Benchmark for RbVO(PO4) (P212121)

Volume. Calculations give 15.73 Å³/atom with r²SCAN+U. In the lab it is 15.62 Å³/atom (296 K, diffraction).